Calculated properties

- Lu3Sc3Al2N (#42): r2SCAN+SOC DOS within ~0.4 eV of EF 0.794 states/eV per atom, mixing energy relative to Sc6Al2N and Lu6Al2N in the Fm-3m structure 5.787 meV per atom
- SrNiAl2 (1 1 0) (#63), 7.7 Å film: HSE vacuum work function 2.89 eV
- BaLaNO (#160), hafnium substitutional on lanthanum (Hf_La), 1 in 7: GGA-PBEsol cell length a 3.709 Å, lattice parameter c 18.79 Å, average nearest-neighbor distance at the 6-coordinate dopant site 2.318 Å, relative change in volume per atom -3.550 %
- Co3Zn (R-3m), (10-10) surface, 5.1 Å film: HSEsol calculated bandgap 0.00 eV
- Ag5In (#160), magnesium substitutional on indium (Mg_In), 1 in 4: HSE (remark: doubtful) DOS within ~0.4 eV of EF 0.239 states/eV per atom
- La2Sn2O7 (Fd-3m): GGA-PBEsol cell length a 10.70 Å; vs measured: a = 10.711 Å (single crystal, single-crystal X-ray diffraction)
- perovskite ZnGeO3 (#62), silicon substitutional on zinc (Si_Zn), 1 in 8: HSE calculated largest energy gap near the Fermi level 2.618 eV, calculated electronic gap between occupied and empty levels 0.000 eV
- Zr6VSb2 (P-62m): OFR2 DOS within ~0.4 eV of EF 0.864 states/eV per atom